NaH2BS3O12 (space group P1)
functional: HSE06
theoretical band gap: 8.2 eV

LiAgAl<sub>2</sub>Se<sub>4</sub> (space group I-4)
functional: HSE06
theoretical band gap: 3.1 eV

InOBr (space group Pmmn)
functional: PBE
theoretical band gap: 2.1 eV

KTaN2 (space group P41212)
functional: HSE06
theoretical band gap: 3.2 eV
measured: KTaN2 (Pbca): band gap = 2.5 eV (powder, diffuse reflectance)

PbAl<sub>2</sub>Te<sub>4</sub> (space group I-4)
functional: HSE06
theoretical band gap: 1.7 eV

Li<sub>5</sub>TaO<sub>5</sub> (space group C2/m)
functional: HSE06
theoretical band gap: 5.4 eV

CsSr<sub>2</sub>ReO<sub>6</sub> (space group Pc)
functional: HSE06
theoretical band gap: 3.5 eV

TiZr2I6 (space group P2_1/m)
functional: HSE06
theoretical band gap: 0.8 eV

Tl<sub>3</sub>BS<sub>3</sub> (space group C2/c)
functional: r²SCAN
theoretical band gap: 1.9 eV

Cd<sub>3</sub>As<sub>2</sub> (space group I-42d)
functional: HSE06
theoretical band gap: 0.0 eV
measured: Cd3As2 (I41/acd): optical gap = 0.2 eV (5 K, infrared reflectivity)

Ba<sub>3</sub>Al<sub>2</sub>O<sub>5</sub>Br<sub>2</sub> (space group I4/mmm)
functional: r²SCAN0
theoretical band gap: 5.6 eV

CaBe<sub>2</sub>N<sub>2</sub> (space group P-3m1)
functional: HSE06
theoretical band gap: 3.1 eV

CuReO<sub>4</sub> (space group I-4)
functional: r²SCAN
theoretical band gap: 1.6 eV

LaBiOSe<sub>2</sub> (space group P4/nmm)
functional: HSE06
theoretical band gap: 1.1 eV

Fe8Al (space group R-3)
functional: r²SCAN
theoretical band gap: 0.0 eV

Rb2KYBr6 (space group P42/m)
functional: HSE06
theoretical band gap: 5.4 eV

RaBaPo<sub>2</sub> (space group R-3m)
functional: HSE06
theoretical band gap: 2.2 eV

CuVCl3 (space group P-6c2)
functional: r²SCAN+rVV10
theoretical band gap: 2.4 eV

NH<sub>4</sub>Cu<sub>2</sub>F<sub>5</sub> (space group Cc)
functional: HSE06
theoretical band gap: 4.7 eV

LuOCl (space group R-3m)
functional: DD-r²SCANH with spin-orbit coupling
theoretical band gap: 7.3 eV

Cs<sub>2</sub>(OH)Cl (space group P2<sub>1</sub>/m)
functional: HSE06
theoretical band gap: 5.2 eV

Rb<sub>2</sub>MnSe<sub>2</sub> (space group Ibam)
functional: HSE06
theoretical band gap: 3.0 eV

α-La<sub>2</sub>S<sub>3</sub>
functional: an optimally tuned hybrid with spin-orbit coupling
theoretical band gap: 2.1 eV
measured: La2S3 (phase not stated): band gap = 2.91 eV

LaPS (space group Pnma), start: r²SCAN
functional: GW (G₀W₀@r²SCAN)
theoretical band gap: 0.9 eV